Simulation summary

- hexagonal NiCaSi2 (space group No. 194): r2SCAN+rVV10 DOS near E_F (about ±0.2 eV) 0.295 states/eV per atom
- hexagonal Sb3Te4 (space group No. 176): SG4 DOS near E_F (about ±0.4 eV) 0.511 states/eV per atom
- monoclinic Y2SSe2 (space group No. 12): evGW@r2SCAN theoretical band gap E_g 2.95 eV
- orthorhombic CS2 (space group No. 64), ε_biax = +3% in the (010) plane: HSE06+D3 cell parameter a 6.848 Å, b-axis lattice constant 5.408 Å, unit cell dimension c 9.840 Å, ρ 1.388 g/cm³, mean nearest-neighbor separation 1.543 Å, shortest C–X distance (X in the first shell) 1.543 Å; vs experimental value: CS2 (Cmce): a = 6.344, b = 5.524, c = 8.997 Å (single crystal, 143 K, single-crystal X-ray diffraction, on the paper's own axes); unstrained CS2 (Cmce): density 1.554 g/cm³
- trigonal Sn2FeC6P6 (space group No. 162): r2SCAN+rVV10 heat of formation 1.08 eV atom⁻¹
- cubic Mg4SiGeO8 (space group No. 216), ε_biax = +1.5% in the (001) plane: HSE06 theoretical direct gap E_g,dir 5.819 eV, E_strained − E_unstrained 4.368 meV/atom, mean biaxial stress (tension positive) 4.887 GPa
- monoclinic C7H10O5 (space group No. 4), pressurized to 2 GPa: rVV10 (remark: without LO-TO splitting) maximum zone-center phonon frequency (no LO-TO splitting) 3140 cm-1
- UWB4 (space group Cmmm): r2SCAN net spin moment 0.31 μ_B/atom
- tetragonal Cr7Si (space group No. 139): PBEsol atomic volume 11.2 Å³/atom
- orthorhombic AlZr3N (space group No. 63), uniaxial strain ε = -1.5% along [001]: r2SCAN cell parameter a 3.383 Å, b-axis lattice constant 11.61 Å, unit cell dimension c 8.853 Å, ρ 6.014 g/cm³, mean nearest-neighbor separation 2.392 Å, shortest Zr–X distance (X in the first shell) 2.271 Å; vs experimental value: AlZr3N (Cmcm): a = 3.369, b = 11.498, c = 8.982 Å (single crystal, single-crystal X-ray diffraction, on the paper's own axes)
- β-acetonitrile (C2H3N) (space group No. 36), pressurized to 4 GPa: DD-PBE0 theoretical band gap E_g 9.32 eV
- tetragonal HgLiCsTe2 (space group No. 119): MS0 hole effective mass m_h* harmonically averaged over directions 0.360 m_e